Simulation summary

With GGA-PBEsol, we obtain for the (010) surface of HfWO4 [Pmmm] (17.1 Å film) a specific surface energy of 1.18 J/m^2.

With DFT-LDA, we obtain for RuCuAl<sub>4</sub> [P4/mmm] a near-Fermi-level density of states (DOS, window half-width ≈ 0.4 eV) of 0.376 states/eV per atom.

With r²SCAN, we obtain for Ta2N [P-31m] a near-Fermi-level density of states (DOS, window half-width ≈ 0.2 eV) of 0.318 states/eV per atom.

Calculations on Cd substituting for Ag in LiAgTa2O6 [R3] (1 in 4) with PET-MAD-S 1.6 (machine-learned potential) yield a substitution energy of -0.94 eV.

Calculations on Bi replacing Te (Bi<sub>Te</sub>) (next to 3 Sb) in GeSb<sub>2</sub>Se<sub>2</sub>Te<sub>2</sub> [R3m] (1 in 8) with GGA-PBE yield a calculated widest band gap in the vicinity of the Fermi level of 0.255 eV and a calculated HOMO-LUMO gap of 0.000 eV.

Calculations on Sn<sub>4</sub>Pt<sub>4</sub>S<sub>8</sub>Te<sub>7</sub>Se [P3m1] with PBE+D3(BJ) yield a near-Fermi-level density of states (DOS, window half-width ≈ 0.4 eV) of 0.364 states/eV per atom and a mixing energy relative to SnPtS<sub>2</sub>Se<sub>2</sub> and SnPtS<sub>2</sub>Te<sub>2</sub> in the P3m1 structure of 15.90 meV atom⁻¹.

Calculations on ZnCdNi<sub>4</sub>O<sub>8</sub> [F-43m] with r²SCAN (remark: doubtful: it includes the strain energy of another functional's geometry) yield a ΔE<sub>f</sub> of -1.17 eV/atom.

Calculations on a (0001) film of elemental silver (about 14 Å thick, with Ni for the outermost Ag) with GGA-PBE yield a vacuum work function of 4.72 eV.

Calculations on the (11-20) surface of GaAlPSb [P3m1] (6.2 Å film) with revPBE (remark: doubtful: it includes the strain energy of another functional's geometry) yield a specific surface energy of 0.38 J/m^2.

With GGA-PBE, we obtain for O replacing N (O<sub>N</sub>) (site 6 of 8) in GeSi<sub>5</sub>N<sub>8</sub> [Pm] (1 in 24) a unit cell dimension a of 7.726 Å, a b-axis lattice constant of 2.976 Å, a c-axis lattice parameter of 7.755 Å, a mean dopant-site bond length (CN = 3) of 1.842 Å and a relative variation of the volume per atom of 0.884 %.

With r²SCAN, we obtain for PtNiGe(100) surface [Pmmn] (4.2 Å film) a vacuum work function of 4.90 eV.

With PBE+D3(BJ), we obtain for a sheet of SnBeS2 [Cm] (3 layers) (remark: doubtful) an EA of 4.56 eV.

Calculations on Ga<sub>2</sub>AlSb<sub>3</sub>(100) surface [Imm2] (4.3 Å film) with rVV10 yield an E<sub>vac</sub> − E<sub>VBM</sub> of 4.97 eV.

Calculations on the (110) surface of LiI [Fm-3m] (10.5 Å film) with PET-MAD-S 1.6+D3(BJ) (machine-learned potential) yield a specific surface energy of 0.34 J/m^2.

With GGA-PBEsol, we obtain for Pb<sub>3</sub>S<sub>2</sub>Se(100) surface [C2/m] (6.4 Å film) (remark: doubtful) a vacuum work function of 4.27 eV.

Calculations on Th<sub>4</sub>AsP<sub>3</sub>Te<sub>4</sub> [I-42m] with DFT-LDA (remark: doubtful) yield a near-Fermi-level density of states (DOS, window half-width ≈ 0.4 eV) of 0.275 states/eV per atom.

With GGA-PBE, we obtain for a neutral B monovacancy (V<sub>B</sub>) (site 1 of 3) in AlB<sub>5</sub>N<sub>6</sub> [R3] (48-atom cell, from the pure elements) (remark: doubtful: it includes the strain energy of another functional's geometry) an energy of formation of 7.80 eV.

With DFT-LDA, we obtain for Mn<sub>3</sub>Sn(0001) surface [P6<sub>3</sub>/mmc] (4.3 Å film) a magnetic moment of 2.36 μB per atom.

With WC, we obtain for CaPbZrTiO<sub>6</sub> [Pm] (remark: doubtful: the cell and its end members may not have kept one structure) a mixing energy relative to CaPbTi<sub>2</sub>O<sub>6</sub> and CaPbZr<sub>2</sub>O<sub>6</sub> in the Pmm2 structure of 7.506 meV atom⁻¹.

With DFT-LDA, we obtain for TiNbO<sub>4</sub>(100) surface [Cmmm] (13.2 Å film) a vacuum work function of 5.14 eV.

With GGA-PBEsol, we obtain for Ga replacing Hg (Ga<sub>Hg</sub>) (site 3 of 3) in HgZnS<sub>2</sub> [P3m1] (1 in 9) a unit cell dimension a of 3.928 Å, a c-axis lattice parameter of 19.79 Å and a relative variation of the volume per atom of -0.837 %.

With GGA-PBEsol, we obtain for W4MoSi10 [Fmmm] a near-Fermi-level density of states (DOS, window half-width ≈ 0.4 eV) of 0.127 states/eV per atom.

Calculations on orthorhombic platinum monogermanide with GGA-PBEsol yield a cell volume per atom of 16.2 A^3/atom. As measured, it has a volume of 16.08 Å³/atom (diffraction).

Calculations on Cl substituting for S in Li2S [Immm] (under +3.6% of biaxial strain in the (110) plane, 1 in 16) with GGA-PBE (remark: doubtful) yield a total spin magnetic moment of the cell of 0.106 Bohr magnetons and a maximum local spin moment of 0.001 Bohr magnetons.